Computed values

Within B1WC, tetragonal BeHg4Se5 in I-4 (+1.6% (100) biaxial strain) (remark: doubtful: the run may have ended in a false, metastable or unconverged electronic or spin state) is found to have a computed smallest direct gap of 0.152 eV.
Within rev-vdW-DF2, monoclinic oxygen (O) in C2/m (at p = 4.5 GPa) (remark: doubtful) is found to have a mean electron effective mass of 1.26 m_e.
Pb2CdSn2S5 in R-3m (+0.5% biaxial strain in the (0001) plane) was studied in WC, where its computed band gap equals 0.26 eV.
Within r2SCAN+D3(BJ), rhombohedral InGeP in R3m (remark: doubtful: it includes the strain energy of another functional's geometry) is found to have an energy relative to the P63mc structure of 4.68 meV/atom.
Within MACE-MPA-0 (machine-learned potential), tetragonal Ag2TlO4 in I41/a (remark: without LO-TO splitting) is found to have a highest zone-center phonon frequency of 501 cm-1.
Zr2WTiTe8 in C2/m was studied in rev-vdW-DF2, where its volume equals 27.4 Å³/atom.
Within CAM-B3LYP, trigonal manganese(II) perrhenate (MnRe2O8) in P-3m1 (remark: not the ground state) is found to have a net magnetic moment of 0.45 μB/atom.
hexagonal chromium disilicide (under uniaxial strain of +2% in the [11-20] direction, other dimensions fixed) was studied in GGA-PBEsol, where its computed smallest direct gap equals 0.479 eV. In the lab, unstrained CrSi2 (P6222) shows a smallest direct gap of 0.67 eV (optical absorption).
Within MACE-MPA-0 (machine-learned potential), cubic UNi4Al in F-43m (+1% (001) biaxial strain) (remark: without LO-TO splitting) is found to have a highest zone-center phonon frequency of 331 cm-1.
AuCu5 in Pmmn (-0.75% uniaxial strain along [001]) was studied in r²SCAN, where its computed band gap equals 0.00 eV.
Within r²SCAN, tetragonal PtNi2Cu2Al5 in P4mm is found to have a bulk modulus of 162 GPa.
Within r2SCAN+SOC, hexagonal Pt5Cu in P-62m ([0001], [1-100] shear strain component = +3.6%) is found to have a density of states within about 0.2 eV of the Fermi level of 1.468 states/eV per atom.
Within PET-MAD-S 1.6 (machine-learned potential), InSb in Cmcm (+1% biaxial strain in the (010) plane) (remark: doubtful) is found to have a volume of 28.6 Å³/atom. When unstrained InSb (F-43m) is measured, the volume is 33.98 Å³/atom (diffraction).
Within LDA+U, OsO4 in I-42m is found to have a bulk modulus of 23 GPa.
Within MACE-MPA-0+D3(BJ) (machine-learned potential), tetragonal KAlTe2 in P42/m (+3% (001) biaxial strain) is found to have an energy relative to the unstrained cell of 4.239 meV/atom and a mean in-plane stress, positive in tension of 0.475 GPa.
C9H9ClO3 in P21 was studied in rVV10, where its lowest optical phonon at the zone centre (negative if imaginary) equals 20.64 cm⁻¹.